Computed values

Calculations on MnPd4Pt (C2/m) with GGA-PBEsol yield a net magnetic moment μ of 0.0 Bohr magnetons per atom.
Calculations on Ni5CoFeMn (P4/mmm) with GGA-PBEsol yield a net magnetic moment μ of 1.3 Bohr magnetons per atom.
Calculations on Ba2IrZnO6 (Fm-3m) with SCAN+rVV10 yield a net magnetic moment μ of 0.3 Bohr magnetons per atom.
When unstrained UPSe (I4/mmm) is measured, the saturation moment per atom is 0.3433 μB (5 K, spontaneous moment from easy-axis magnetisation). With rMS-RPBEl, we obtain for UPSe (P4/nmm) (under uniaxial strain of +2.4% in the [001] direction) a net magnetic moment μ of 0.7 Bohr magnetons per atom.
With PBEsol+U, we obtain for LiCrS2 (C2/m) (at 1.5 GPa) a net magnetic moment μ of 0.0 Bohr magnetons per atom.
With DFT-LDA, we obtain for BiCoSr2O6 (I4/m) a net magnetic moment μ of 0.1 Bohr magnetons per atom.
With SCAN, we obtain for MnCdS2 (Cm) (+1% equibiaxial strain in (100)) a net magnetic moment μ of 0.0 Bohr magnetons per atom.
Calculations on PbAlFe (I4mm) with SCAN yield a net magnetic moment μ of 0.8 Bohr magnetons per atom.
With MS-B86bl, we obtain for PtRhFe (I4mm) ([001], [100] shear strain component = +3.6%) (remark: not the ground state) a net magnetic moment μ of 1.2 Bohr magnetons per atom.
Calculations on V2CoNi2Si4 (P3m1) with OFR2 yield a net magnetic moment μ of 0.2 Bohr magnetons per atom.
Calculations on Fe2CuInS4 (I-42m) with OFR2 yield a net magnetic moment μ of 0.0 Bohr magnetons per atom.
Calculations on Fe8Co3Pt2Ni3 (Amm2) (+0.8% biaxial strain in the (100) plane) with r²SCAN yield a net magnetic moment μ of 1.9 Bohr magnetons per atom.
Calculations on copper molybdate (Cmcm) (under uniaxial strain of +1.6% in the [100] direction) with GGA-PBEsol yield a net magnetic moment μ of 0.2 Bohr magnetons per atom.
Calculations on MnAu2Ag6 (P-1) (+2% uniaxial strain along [100], other dimensions held) with HISS yield a net magnetic moment μ of 0.5 Bohr magnetons per atom.
Calculations on Fe3LaSr2O9 (P-3m1) (-0.5% equibiaxial strain in (0001)) with r²SCAN yield a net magnetic moment μ of 0.8 Bohr magnetons per atom.
Calculations on U2N3 (P-3m1) with GGA-PBEsol yield a net magnetic moment μ of 0.6 Bohr magnetons per atom.
With r²SCAN, we obtain for MnInGe (P4/nmm) a net magnetic moment μ of 1.2 Bohr magnetons per atom.
Calculations on alpha-nickel molybdate (C2/m) (+1.6% equibiaxial strain in (100)) with B3PW91 yield a net magnetic moment μ of 0.3 Bohr magnetons per atom.
With GGA-PBEsol, we obtain for Fe4ReV (F-43m) (+2% equibiaxial strain in (001)) a net magnetic moment μ of 0.6 Bohr magnetons per atom.
Calculations on Al2Fe3Ti (P4/mmm) (-1.2% equibiaxial strain in (001)) with AM05 yield a net magnetic moment μ of 0.2 Bohr magnetons per atom.
With HSEsol, we obtain for C4H10Br2CuN10 (P-1) a net magnetic moment μ of 0.0 Bohr magnetons per atom.
Calculations on Rh2CrCa (P4/mmm) (at 9 GPa) with OFR2 yield a net magnetic moment μ of 0.6 Bohr magnetons per atom.
Calculations on SmCsO2 (R-3m) (cell parameters taken from RbSmO2) with HSE yield a net magnetic moment μ of 1.2 Bohr magnetons per atom.
Calculations on CoRh5 (P-3m1) (+1% equibiaxial strain in (0001)) with HSE yield a net magnetic moment μ of 0.6 Bohr magnetons per atom.
With HSE, we obtain for GaPt2Pu2 (P4/mbm) (remark: not the ground state) a net magnetic moment μ of 2.0 Bohr magnetons per atom.
With r²SCAN, we obtain for V2Mo2S3Te5 (P3m1) a net magnetic moment μ of 0.2 Bohr magnetons per atom.
With GGA-PBEsol, we obtain for Ag7Co (Fm-3m) (cell parameters taken from CoPd7) a net magnetic moment μ of 0.1 Bohr magnetons per atom.
With GGA-PBEsol, we obtain for PtCo4Si5 (P4/m) a net magnetic moment μ of 0.1 Bohr magnetons per atom.
With r²SCAN, we obtain for Pt5Mn3 (P4/mmm) (remark: not the ground state) a net magnetic moment μ of 1.7 Bohr magnetons per atom.
Calculations on AgNiPt4 (P4/mmm) (FM ordering) with BEEF-vdW yield a net magnetic moment μ of 0.3 Bohr magnetons per atom.
Calculations on Ti3Ag3Co2 (R-3m) (on the lattice of Ti3Ag3Pt2) with GGA-PBEsol yield a net magnetic moment μ of 0.1 Bohr magnetons per atom.
Calculations on V2Sc7Te2 (Imm2) with GGA-PBEsol yield a net magnetic moment μ of 0.4 Bohr magnetons per atom.